Cu2HgSnS4 (I-42m, no. 121), -1.5% uniaxial strain along [100] by GAM → cell volume per atom 22.9 Å³/atom
In5GaAlN7 (R3m), -0.5% uniaxial strain along [0001] by PBEsol → cell volume per atom 11.5 Å³/atom
AgCuSnTe3 (P2_1/m, no. 11) by PET-OMAD-S (machine-learned potential) → cell volume per atom 25.3 Å³/atom
Co2Sn3 (P-4c2, no. 116) by PBEsol → cell volume per atom 17.5 Å³/atom
Ni2Cu2Al3 (I4mm, no. 107) by PBEsol → cell volume per atom 12.0 Å³/atom
ZrTiSn2Se2 (P4mm), at 2 GPa by PBEsol → cell volume per atom 20.2 Å³/atom
Cu3AgNb4O12 (P1, no. 1), at 5 GPa by PET-OMat-S (machine-learned potential) → cell volume per atom 11.4 Å³/atom
CaZnTi4O8 (Amm2, no. 38) by r2SCAN → cell volume per atom 10.2 Å³/atom
ordered Mg0.4Zn0.6S (Imm2, no. 44), +1% uniaxial strain along [010] by HSE06 → cell volume per atom 21.1 Å³/atom
C2H6Se6 (P21/c), -1% uniaxial strain along [010] by rVV10 → cell volume per atom 18.3 Å³/atom
Cu4Hg2SiGeS4Se4 (P1), at 4 GPa by MACE-MPA-0 (machine-learned potential) → cell volume per atom 20.7 Å³/atom
Zr3O (P6_322, no. 182), +1.5% biaxial strain in the (11-20) plane by r2SCAN → cell volume per atom 18.2 Å³/atom; vs experimental value: unstrained Zr3O (R-3c): volume = 17.83 Å³/atom (diffraction)
LaIn2O4 (Cmcm, no. 63) by r2SCAN → cell volume per atom 14.3 Å³/atom
InTiPt6 (P4/mmm, no. 123) by r2SCAN → cell volume per atom 15.7 Å³/atom
C6H6B2F2O4 (P-1, no. 2) by HSE06+D3 → cell volume per atom 9.4 Å³/atom; vs experimental value: volume = 9.34 Å³/atom (100 K, diffraction)
MgTaRu2 (P4/mmm) by PBEsol → cell volume per atom 15.1 Å³/atom